First-principles data

Within r2SCAN+rVV10, GaO (Pnnm) is found to have an atomic volume of 14.9 Å³ per atom.
In the lab, YInO3 (P63cm) shows a volume of 13.86 Å³/atom (diffraction). Within DFT (r2SCAN), YInO3 (Pnma) is found to have an atomic volume of 12.9 Å³ per atom.